Calculated properties

According to DFT (r2SCAN), AgTeO₃ in P2₁/m, monoclinic has a me* of 2.67 m_0.
At the PET-OMAD-S+D3(BJ) (machine-learned potential) level, C₅H₄N₂O₃S₂ in P1̄, triclinic (-3.6% biaxial strain in the (001) plane) shows a cell volume per atom of 10.1 Å^3/atom. In the lab, unstrained C5H4N2O3S2 (P-1) shows a volume of 11.38 Å³/atom (293 K, diffraction).
At the PBEsol+SOC level, FePtPdNi₅ in P4/mmm, tetragonal shows a calculated energy gap of 0.00 eV.
At the rev-vdW-DF2 level, SnPSe in Pnna (-3% biaxial strain in the (001) plane) shows a me* of 0.54 m_0.